cinnabar-type mercuric selenide in P3₂21, no. 154, shear strain of +3.6% between the [112̄0] and [11̄00] directions by evGW@r2SCAN → calculated E_g (direct) 1.729 eV, median photon energy hν for optical transitions 4.516 eV [observed: unstrained HgSe (F-43m): band gap 0.0 eV (zero-gap material)]
NaVBr₆ (sodium vanadium bromide) in F4̄3m, no. 216 by evGW@r2SCAN → calculated E_g (direct) 2.722 eV, median photon energy hν for optical transitions 5.026 eV
LaBiAl₂O₆ (lanthanum bismuth aluminum oxide) in P4/mmm, no. 123 by DD-RSH-CAM → calculated E_g (direct) 5.173 eV
In₅GaAlP₇ (indium gallium aluminum phosphide) in R3m, no. 160, ε_biax = +2.4% in the (0001) plane by SOGGA → calculated E_g (direct) 0.488 eV
MgCd2HgS4 in I-42m by PBEsol → calculated E_g (direct) 1.126 eV
BiSbSi₂O₇ in C2, no. 5 by GW (G₀W₀@r2SCAN) → calculated E_g (direct) 3.880 eV, median photon energy hν for optical transitions 9.300 eV
NaIrS2 in P-3m1 by evGW0@PBEsol → calculated E_g (direct) 2.070 eV
Ag₂SiSSe₂ in Cmc2₁, no. 36 by r2SCAN → calculated E_g (direct) 1.670 eV
Pb4H6Cl10Si4 in P-1, -1.2% uniaxial strain along [100] by B3PW91 → calculated E_g (direct) 3.381 eV
Sn₂Ca₄S₃O₅ in Pm, no. 6 by PBE0-1/3 → calculated E_g (direct) 3.203 eV
Lu2C2N4O in C2/c, -1.5% biaxial strain in the (001) plane, other dimensions held by HSE06 → calculated E_g (direct) 5.133 eV, energy relative to the unstrained structure 5.205 meV/atom, mean in-plane stress σ_∥ (positive = tensile) -4.576 GPa
ScGe₂BiTe₅ in P3m1, no. 156, ε_biax = -3% in the (0001) plane by B1WC → calculated E_g (direct) 1.272 eV
Li₄H₁₆PN₃C₄O₁₂ in P1, no. 1 by PBEsol → calculated E_g (direct) 5.604 eV
BaTiS₄ (barium titanium sulfide) in C2/c, no. 15, +2% equibiaxial strain in (100), other strain components zero by PBEsol → calculated E_g (direct) 1.411 eV
10H-zinc(II) sulfide, shear strain of +1.5% between the [112̄0] and [11̄00] directions by HSE06 → calculated E_g (direct) 3.378 eV [observed: unstrained ZnS (zincblende, F-43m): band gap 3.66 eV (300 K, direct)]
α-selenium(IV) oxide, under 4.5 GPa by r2SCAN+D3(BJ) → calculated E_g (direct) 4.072 eV
Ga₂AlN₃ (gallium aluminum nitride) in Cm, no. 8, Cm chemical order, 50% hetero-pairs by PBEsol → calculated E_g (direct) 2.603 eV [observed: Ga2AlN3 (alloy, P63mc): band gap 4.09 eV (film, photoluminescence peak)]
CaV2O2F8 in C2/m, at 1 GPa by r2SCANh → calculated E_g (direct) 4.504 eV
Cd₅Mg₂STe₆ in Cm, no. 8, +2% uniaxial deformation along [010] by LDA → calculated E_g (direct) 0.775 eV
CdPb₄S₃Se₂ in I4/mmm, no. 139 by evGW0@r2SCAN → calculated E_g (direct) 1.070 eV
Cs₂SiH₆ in Fm3̄m, no. 225 by M08-SO → calculated E_g (direct) 5.519 eV
scheelite-type calcium molybdate by HISS → calculated E_g (direct) 5.577 eV [observed: band gap 3.79 eV (tetragonal scheelite, powder, UV-vis diffuse reflectance)]
KMgBiI6 in P312, +1% biaxial strain in the (0001) plane by r2SCANh → calculated E_g (direct) 3.727 eV
C₆N₄ (TCNE) in P2₁/c, no. 14 by HSE06+D3 → calculated E_g (direct) 3.290 eV